Computed values

* FeCl2 in R-3m: rev-vdW-DF2 V/N 20.3 Å³ per atom; vs expt.: volume 21.91 Å³/atom (diffraction)
* CuGa4 intermetallic in #229: GGA-PBEsol V/N 17.7 Å³ per atom
* Ti2W3Cu intermetallic in #5, pressurized to 12 GPa: DFT-LDA V/N 14.2 Å³ per atom
* cadmium zinc sulfide (CdZnS2) in #115: BLYP V/N 24.2 Å³ per atom
* Mg14ZnSn intermetallic in #38: PET-OMat-S (machine-learned potential) V/N 22.3 Å³ per atom
* Pb4SSe3 in #139: PET-OMAD-S (machine-learned potential) V/N 27.8 Å³ per atom
* PdPt3Te4 in Cm: PBE+D3(BJ) V/N 22.2 Å³ per atom
* Cs2S3 in Cmc21: GGA-PBEsol V/N 33.1 Å³ per atom; vs expt.: volume 34.21 Å³/atom (diffraction)
* zinc cadmium telluride (ZnCd3Te4) in #215, under uniaxial strain of -2.4% in the [110] direction: MACE-MPA-0 (machine-learned potential) V/N 34.6 Å³ per atom
* Sr2CuWS6 in Fm-3m: GGA-PBE V/N 21.7 Å³ per atom
* BaSrZr2O6 in Amm2: GGA-PBEsol V/N 14.4 Å³ per atom
* sodium cadmium telluride (Na2Cd3Te4) in #215, pressurized to 1 GPa: GGA-PBEsol V/N 32.5 Å³ per atom
* face-centered cubic Ti: CHGNet 0.3.0 (machine-learned potential) V/N 17.4 Å³ per atom; vs expt.: Ti (P63/mmc): volume 17.64 Å³/atom (diffraction)
* barium bismuth niobium oxide (Ba2BiNbO6) in #123, pressurized to 1.5 GPa: GGA-PBE V/N 16.0 Å³ per atom
* NbSnS2Se2 in #156, biaxially strained by +1.6% in the (0001) plane: rev-vdW-DF2 V/N 23.3 Å³ per atom
* Ag4CrF7 in F-43m: PBE+U V/N 18.8 Å³ per atom